According to r2SCAN meta-GGA, tetragonal W2VO6 (P42/mnm, #136) has a formation energy per atom of -2.31 eV/atom.
According to r2SCAN+D3(BJ), C10H18Br2N4S2Sn (P-1) (+2.4% uniaxial strain along [010]) (remark: doubtful: the cells may differ in a second way, such as a distortion that only some of them made, so their differences needn't come from the stated change) has an a-axis lattice constant of 6.890 Å, a cell parameter along the c axis of 8.633 Å, a D_calc of 2.129 g/cm3, a d_min(Br–first shell) of 2.351 Å, a distance from Br to its farthest first-shell neighbor of 2.351 Å and an average transverse strain of -0.535 %. Experiment gives C10H18Br2N4S2Sn (P-1) a = 8.641, b = 7.236, c = 7.337 Å (293 K, X-ray diffraction, on the paper's own axes).